Task: estimate the PBE+D3(BJ) result for trigonal Ga<sub>4</sub>TeSe<sub>3</sub> [P3m1] (at 3 GPa).
Answer: lattice constant a 3.790 angstrom, c 30.85 angstrom, crystallographic density D<sub>x</sub> 5.567 g/cc, mean NN distance 2.460 angstrom, shortest Se–neighbor distance in the first coordination shell 2.472 angstrom and maximum first-shell bond length around selenium 2.479 angstrom

Q: What does PBEsol give for Si5C3Ge2 [I-4m2] (+1.2% uniaxial strain along [001])?
A: The lattice constant a is 3.294 angstrom, the c is 25.46 angstrom, the crystallographic density D<sub>x</sub> is 3.868 g/cc, the mean NN distance is 2.014 angstrom, the shortest C–neighbor distance in the first coordination shell is 1.927 angstrom and the maximum first-shell bond length around carbon is 1.948 angstrom.

Q: What does PBEsol give for monoclinic Al2 Ga1 In1 O6 [Cm] (+3% biaxial strain in the (010) plane)?
A: The lattice constant a is 12.71 angstrom, the b-axis length is 3.027 angstrom, the c is 6.033 angstrom, the crystallographic density D<sub>x</sub> is 4.910 g/cc, the mean NN distance is 1.873 angstrom and the shortest Ga–neighbor distance in the first coordination shell is 1.836 angstrom.

Q: What does PBE+D3(BJ) give for AgAlOSe [Pmm2] (at 1 GPa)?
A: The lattice constant a is 2.893 angstrom, the b-axis length is 5.135 angstrom, the c is 6.150 angstrom, the crystallographic density D<sub>x</sub> is 4.178 g/cc, the mean NN distance is 2.160 angstrom and the shortest Ag–neighbor distance in the first coordination shell is 2.604 angstrom.

Task: estimate the PBE result for monoclinic Ni<sub>3</sub>Ag<sub>3</sub>Sn<sub>2</sub> [Pm] (+2.4% biaxial strain in the (001) plane).
Answer: lattice constant a 5.497 angstrom, b-axis length 4.502 angstrom, c 5.410 angstrom, crystallographic density D<sub>x</sub> 9.162 g/cc, mean NN distance 2.635 angstrom and shortest Ni–neighbor distance in the first coordination shell 2.558 angstrom

In experiments on unstrained TaAs (body-centred tetragonal NbAs type, I41md), a = 3.435, c = 11.641 Å (literature crystal structure determination).
Task: estimate the PBEsol result for tetragonal TaAs (tantalum arsenide) [I4<sub>1</sub>md] (-0.8% biaxial strain in the (001) plane).
Answer: lattice constant a 3.405 angstrom, c 11.70 angstrom, crystallographic density D<sub>x</sub> 12.53 g/cc, mean NN distance 2.593 angstrom, shortest As–neighbor distance in the first coordination shell 2.593 angstrom and maximum first-shell bond length around arsenic 2.596 angstrom

Experiment gives PtSi (Pnma) a = 5.595, b = 3.603, c = 5.932 Å (diffraction, on the paper's own axes). Experiment gives unstrained PtSi (orthorhombic, Pnma) a density of 12.4 g/cm³ (298 K).
Task: estimate the PBE result for orthorhombic PtSi [Pnma] (-1.6% uniaxial strain along [001]).
Answer: lattice constant a 5.668 angstrom, b-axis length 3.661 angstrom, c 5.897 angstrom, crystallographic density D<sub>x</sub> 12.11 g/cc, mean NN distance 2.436 angstrom and shortest Si–neighbor distance in the first coordination shell 2.436 angstrom

Q: What does PBE+D3(BJ) give for monoclinic InTaCl<sub>8</sub> [P2] (+0.75% biaxial strain in the (010) plane)?
A: The lattice constant a is 5.951 angstrom, the b-axis length is 7.777 angstrom, the c is 6.136 angstrom, the crystallographic density D<sub>x</sub> is 3.428 g/cc, the mean NN distance is 2.345 angstrom and the shortest Ta–neighbor distance in the first coordination shell is 2.263 angstrom.

Experimentally, BaTiO3 (Amm2) has a = 3.983, b = 5.675, c = 5.695 Å (diffraction, on the paper's own axes). Experimentally, BaTiO3 (P4mm) has a density of 6.02 g/cm³ (300 K).
Task: estimate the PBEsol result for orthorhombic perovskite barium titanium oxide.
Answer: lattice constant a 3.961 angstrom, b-axis length 5.684 angstrom, c 5.706 angstrom, crystallographic density D<sub>x</sub> 6.028 g/cc, mean NN distance 2.071 angstrom and smallest separation between any titanium atom and another atom 1.867 angstrom

Task: estimate the r²SCAN+D3(BJ) result for monoclinic Mo<sub>2</sub>S<sub>3</sub>Se [P2<sub>1</sub>/m] (-1.2% biaxial strain in the (001) plane).
Answer: lattice constant a 5.475 angstrom, b-axis length 3.163 angstrom, c 12.61 angstrom, crystallographic density D<sub>x</sub> 5.582 g/cc, mean NN distance 2.411 angstrom and shortest Se–neighbor distance in the first coordination shell 2.512 angstrom

Task: estimate the PBE result for tetragonal BaSrZrNbO<sub>6</sub> [P4mm].
Answer: lattice constant a 4.148 angstrom, c 8.312 angstrom, crystallographic density D<sub>x</sub> 5.863 g/cc, mean NN distance 2.225 angstrom, shortest Sr–neighbor distance in the first coordination shell 2.885 angstrom and maximum first-shell bond length around strontium 2.934 angstrom

Task: estimate the PBEsol result for orthorhombic MgCoGeO<sub>4</sub> [Imma] (-0.5% biaxial strain in the (010) plane).
Answer: lattice constant a 5.841 angstrom, b-axis length 5.907 angstrom, c 8.293 angstrom, crystallographic density D<sub>x</sub> 5.104 g/cc, mean NN distance 1.925 angstrom and shortest O–neighbor distance in the first coordination shell 1.862 angstrom